formula	symmetry	method	remark	result	measured
CoPd2Pt4	R3m	PBEsol+DMFT	-	calculated VBM–CBM gap 0.0 eV	-
FeNiAl2	P4/mmm	PBEsol	-	E_f -0.5 eV per atom	AlFe0.5Ni0.5 (alloy, Pm-3m): formation enthalpy = -89 kJ/mol (high-temperature direct synthesis calorimetry)
In4AlP2Sb3	C2	PBEsol	doubtful: the gap is so narrow that the bands may be inverted	harmonic mean of the directional hole effective masses 0.060 m0	-
LaHg2Al	Fm-3m	PBEsol	-	Hill-averaged shear modulus GH 7.15 GPa; Hill Young's modulus EH 20.73 GPa; C11 83.02 GPa; C12 63.21 GPa; C44 5.73 GPa; Poisson's ratio νH in the Hill approximation 0.451	-